Computed values

Q: What does OFR2 give for Ag3Ga (#221)?
A: The DOS within ~0.2 eV of E_F is 0.308 states/eV per atom.

Task: estimate the PBE0 result for ScNaFr2Br2Cl4 (#139).
Answer: calculated lowest direct band-gap energy E_dir 5.816 eV

Q: What does DFT-PBEsol give for pentacopper silicide (#189) (-3% uniaxial strain along [11-20], other dimensions held)?
A: The DOS within ~0.2 eV of E_F is 0.295 states/eV per atom, the E_strain is 8.363 meV per atom and the σ (uniaxial, tension positive) is -7.892 GPa.

Task: estimate the hybrid DFT (HSE06) result for AlTaF6 (#225).
Answer: calculated band-gap energy 4.34 eV

Task: estimate the N12-SX result for MgAgAs-type PtTiGe (-1.5% biaxial strain in the (110) plane).
Answer: calculated band-gap energy 1.66 eV

Q: What does DFT-PBEsol give for In3ZrHf5Mg3 (#2)?
A: The average volume per atom is 20.7 A^3/atom.

Q: What does DFT-PBEsol give for Sr3Ra3S5O (#8)?
A: The mean electronic dielectric constant ε_∞ is 4.925 and the orientationally averaged refractive index in the long-wavelength limit is 2.219.

Task: estimate the DFT (r2SCAN) result for TaHfTiGe6 (#3) (at 3 GPa).
Answer: wavenumber of the lowest-lying optical phonon at the Brillouin zone centre (negative if imaginary) 85.97 cm⁻¹

Task: estimate the r2SCAN+D4 result for Zn3MgNa2K2P4 (#42).
Answer: mean electronic dielectric constant ε_∞ 7.038 and orientationally averaged refractive index in the long-wavelength limit 2.653

Experiment gives Cu3AsS4 (Pmn21) a thermal conductivity of 3.02 W/(m K) (300 K). Experiment gives Cu3AsS4 (enargite, Pmn21) a thermal conductivity of 3.02 W/(m K). Experiment gives Cu3AsS4 (phase not stated) a thermal conductivity of 3.01 W/(m K) (298 K).
Task: estimate the DFT-PBEsol result for Cu3AsS4 (I-42m).
Answer: wavenumber of the lowest-lying optical phonon at the Brillouin zone centre (negative if imaginary) 77.30 cm⁻¹, directionally averaged lattice thermal conductivity κ_L at room temperature 6.594 W/mK, κ_L perpendicular to c at room temperature 6.875 W/mK, κ_L along the c axis at room temperature 6.031 W/mK and mean phonon thermal conductivity κ_ph at room temperature, excluding phonon-isotope scattering 6.655 W/mK

When unstrained MgTe (F-43m) is measured, the band gap is 3.5 eV (quoted in the Experimental column of Table 1).
Q: What does HISS+SOC give for NiAs-type MgTe (P63/mmc) (-1.5% biaxial strain in the (11-20) plane)?
A: The calculated band-gap energy is 1.51 eV.

Q: What does PET-OMat-S (machine-learned potential) give for MgTiRu2 (P4/mmm) (remark: without LO-TO splitting)?
A: The highest phonon wavenumber at q = 0 (without LO–TO splitting) is 309 cm⁻¹.